First-principles data

* Ga2Al5As7 (C2): GGA-PBEsol average volume per atom 23 Å³ per atom
* ZnCdS2 (P-4m2), at 1.5 GPa: PET-OMAD-S (machine-learned potential) average volume per atom 21 Å³ per atom
* zircon-type scandium orthophosphate: MACE-MPA-0 (machine-learned potential) average volume per atom 11 Å³ per atom [expt.: volume 10.50 Å³/atom (diffraction)]
* TiNb2Ta2N5 (C2/m): SevenNet-l3i5 (machine-learned potential) average volume per atom 11 Å³ per atom
* Li2NbBiO6 (R3): GGA-PBE average volume per atom 12 Å³ per atom
* zinc-blende InSb (F-43m), +2% uniaxial strain along [001]: optB88-vdW average volume per atom 37 Å³ per atom [expt.: unstrained InSb (F-43m): volume 33.85 Å³/atom (diffraction)]
* TaBaO3 (Pm-3m): GGA-PBE average volume per atom 14 Å³ per atom
* PtPd3CuAl3 (P4mm), -1.2% biaxial strain in the (100) plane: r²SCAN average volume per atom 14 Å³ per atom
* Ta5Nb3C8 (R-3m): GGA-PBEsol average volume per atom 11 Å³ per atom
* Bi2SnMg (R3m): GGA-PBE average volume per atom 38 Å³ per atom
* AlCuTi2 (P4/mmm): GGA-PBE average volume per atom 15 Å³ per atom
* WGeO4 (R-3m): GGA-PBEsol average volume per atom 28 Å³ per atom